Computed values

We ran rev-vdW-DF2 on TiPtSe2Te2 (space group P-3m1) and found that its magnetic moment is 0.0 μB per atom. We ran PET-OMat-S (machine-learned potential) on W2IrNi (space group Pmmm) and found that its bulk modulus is 282 GPa. When H1 I1 K1 Li1 (space group P4mm) (biaxially strained by +3% in the (100) plane, cell otherwise fixed) is calculated with PET-MAD-S 1.6 (machine-learned potential), the energy relative to the unstrained cell is 6.016 meV/atom and the mean in-plane stress, positive in tension is 1.076 GPa. When Ca1 Cd1 Mg2 S4 (space group Cm) is calculated with GGA-PBEsol, the mean distance from the Ca site to its 4 nearest neighbours is 2.641 Å. When BST 50/50 (space group P4/mmm) (+1% [001] uniaxial strain) is calculated with r2SCAN+D3(BJ), the energy relative to the unstrained cell is 1.059 meV/atom and the uniaxial stress, positive in tension is 2.729 GPa. When Mo1 Nb1 Se6 Sn1 (space group P3m1) (external pressure of 8 GPa) is calculated with GGA-PBE, the density of states within about 0.2 eV of the Fermi level is 0.370 states/eV per atom. When MgCdZnSe3 (space group P3m1) is calculated with GGA-PBE (remark: doubtful), the mean electronic relative permittivity is 6.460 and the long-wavelength refractive index (mean over directions) is 2.542. We ran GGA-PBE on Co1 Pt3 Si4 Zr4 (space group Pm) and found that its density of states within about 0.4 eV of the Fermi level is 0.447 states/eV per atom. We ran DFT-LDA on copper dialuminide (space group Cmcm) and found that its density of states within about 0.2 eV of the Fermi level is 0.333 states/eV per atom. When Ga1 Mg6 Sb1 (space group Pmm2) is calculated with PBE+D3(BJ) (remark: doubtful: it includes the strain energy of another functional's geometry), the formation energy is 0.0 eV per atom. When TiMo (space group Cmmm) (+3% uniaxial strain along [001]) is calculated with r²SCAN, the lowest optical phonon at the zone centre (negative if imaginary) is 164.0 cm⁻¹. Measurements on unstrained SiO2 (P42/mnm) find an optical gap of 8.75 eV (single crystal, 290 K, optical absorption threshold). When β-quartz silicon dioxide ((0001) in-plane biaxial strain of +1.5%) is calculated with PBE0@PBE, the calculated smallest direct gap is 8.438 eV.